We ran SCAN on TiNiGe (F-43m) (on the lattice of TiNiSn) and found that its net moment is 0.00 μB per atom.

We ran PET-OMAD-S (machine-learned potential) on RbNa3Br4 (Pm-3m, no. 221) and found that its transverse speed of sound in a polycrystal is 1.753 km/s and its elastic Debye temperature is 185.4 K.

When NbWCo6 (P-6m2) is calculated with WC, the density of states within about 0.2 eV of the Fermi level is 0.959 states/eV per atom.

We ran GGA-PBEsol on LiBaAs (P-6m2) and found that its hole mass (harmonic mean over directions) is 0.131 m_e.

We ran GGA-PBEsol on NaLaS2 (R-3m) (remark: without LO-TO splitting) and found that its top optical phonon is 242 cm⁻¹.

When zinc-blende GaAs (F-43m, no. 216) (-1% (001) biaxial strain) is calculated with GGA-PBEsol, the transverse speed of sound in a polycrystal is 2.847 km/s and the elastic Debye temperature is 333.7 K. Measurements on unstrained GaAs (F-43m) find a transverse speed of sound of 3.35 km/s (300 K) and a Debye temperature of 360 K (300 K).

When hexagonal ReB2 (P6_3/mmc, no. 194) (at 12 gigapascals) is calculated with GGA-PBEsol, the resistivity at 300 K is 5.1 μΩ cm.

When TiCd (P4/nmm, no. 129) (+1% (001) biaxial strain) is calculated with vdW-DF-C09, the density of states within about 0.2 eV of the Fermi level is 0.647 states/eV per atom, the mean Fermi velocity is 3.401 10⁵ m/s and the mean in-plane stress, positive in tension is 1.520 GPa.

We ran LDA on hexagonal graphite (C) (+1.2% (0001) biaxial strain) and found that its energy relative to the unstrained cell is 9.731 meV/atom and its mean in-plane stress, positive in tension is 14.77 GPa.

When CrB-type NiB (-1.2% (100) biaxial strain) is calculated with CHGNet 0.3.0 (machine-learned potential), the volume is 8.0 Å³ per atom. Experiment gives unstrained NiB (Cmcm) a volume of 8.02 Å³/atom (diffraction).

When BaGe (Cmcm, no. 63) is calculated with PBE+D3, the density of states within about 0.2 eV of the Fermi level is 0.331 states/eV per atom and the mean Fermi velocity is 3.600 10⁵ m/s.

We ran GGA-PBEsol on KInSe2 (I4/mcm) and found that its elastic constant C13 is 8.62 GPa, its elastic constant C33 is 75.70 GPa, its elastic constant C44 is 10.12 GPa, its Poisson's ratio (Hill average) is 0.254, its longitudinal speed of sound in a polycrystal is 2.983 km/s and its transverse speed of sound in a polycrystal is 1.714 km/s.